Simulation summary

Task: estimate the SCAN result for MgZr3 in Pm-3m.
Answer: computed band gap 0.00 eV

Q: What does DFT-PBEsol give for Hf4AuZnN2 in P-6m2?
A: The computed band gap is 0.00 eV.

Q: What does DFT-PBEsol give for PbHgSTe in Pmm2 (remark: doubtful: it relaxed to a cell whose proportions differ from the given one's by over 8%)?
A: The computed band gap is 0.62 eV.

Task: estimate the EV93 result for Cs2HgPo2 in C2/m (+1.5% uniaxial strain along [001], other dimensions held).
Answer: computed band gap 1.19 eV

Task: estimate the HSE03 result for half-Heusler ZrIrSb (-3.6% biaxial strain in the (001) plane).
Answer: computed band gap 1.71 eV
Experimentally, unstrained ZrIrSb (F-43m) has an optical gap of 1.9 eV (diffuse reflectance).

Task: estimate the DD-r2SCANH result for NaLiAu2Pb2Te4 in P2 (-2% uniaxial strain along [100]).
Answer: computed band gap 1.48 eV

Q: What does DFT-PBEsol give for Zr3PdAu5Al3 in Imm2?
A: The computed band gap is 0.00 eV.

Q: What does evGW@r2SCAN give for MgZn3S2Se2 in R3m?
A: The computed band gap is 3.31 eV.